r2SCAN+rVV10 gives trigonal NbSeS (space group P3̄m1, #164) (remark: the magnetic order is undecided) a net magnetic moment μ of 0.3 μB/atom. r²SCAN predicts that orthorhombic Cs₃IO₅ (111) (space group Cmcm, #63) has a specific surface energy of 0.3 J m-2. r²SCAN gives hexagonal In₃Pd₂Sc₃ (space group P6̄2m, #189) a shear modulus G of 42 GPa and a Young's modulus of 110 GPa. r²SCAN gives monoclinic Er₂C₂Se (space group C2/c, #15) a shear modulus G of 43 GPa and a Young's modulus of 112 GPa. r2SCAN+U predicts that trirutile-type NiSb₂O₆ has a volumetric mass density of 6.58 g/cm³ and a signed distance to the hull of all other phases (positive above) of -163 meV atom⁻¹. r2SCAN+rVV10 predicts that triclinic Sn₅La₁₂Se₂₈ (001) (space group P1, #1) has a specific surface energy of 0.7 J m-2. r²SCAN gives tetragonal CuSr₂N₂ (110) (space group I4/mmm, #139) a vacuum work function of 2.9 eV. Measurements on Al4SiC4 (P63mc) find a smallest direct gap of 3.2 eV (hexagonal wurtzite-type Al4SiC4, phase modulated spectroscopic ellipsometry). QSGW predicts that Al4SiC4 (space group P63mc) has a smallest direct gap from quasiparticle self-consistent GW of 3.41 eV. r²SCAN predicts that G-phase Al₁₆Ni₇Zr₆ (311) (no spin) has a specific surface energy of 2.0 J m-2. the study of a defect (r2SCAN+rVV10, against HSE06's band edges) gives Na on Sr's site in Sr4Bi2O (space group I4mm) a defect formation energy E_f (E_F at midgap, most favorable chemical potentials) of -0.13 eV. r2SCAN+rVV10 gives HfTi2O (space group Cmmm) a B_0 of 164 GPa. r2SCAN+rVV10 predicts that rhombohedral Zr₄PbSe₈ (space group R3̄m, #166) has a degree of elongation of the equilibrium particle shape of 1, a flatness of the minimum-surface-energy crystal shape of 1.93, a surface area fraction of the dominant form on the equilibrium crystal shape of 36 %, a Wulff-averaged surface energy of 0.45 J m-2 and a nanoparticle formation energy (size 5 nm) of -1.302 eV/atom. r²SCAN gives scheelite-type MoPbO₄ (112) a specific surface energy of 0.3 J m-2. HSE gives cubic Bi₈Ni₈ScPr₇ (space group F4̄3m, #216) (remark: 4f moments left out) a net magnetic moment μ of 0.0 μB/atom. r²SCAN predicts that monoclinic LaSb₃O₉ (space group P2₁/m, #11) has a net magnetic moment μ of 0.0 μB/atom. r²SCAN predicts that orthorhombic GaSrGe₂ (space group Cmcm, #63) has a shear modulus G of 12 GPa and a Young's modulus of 34 GPa.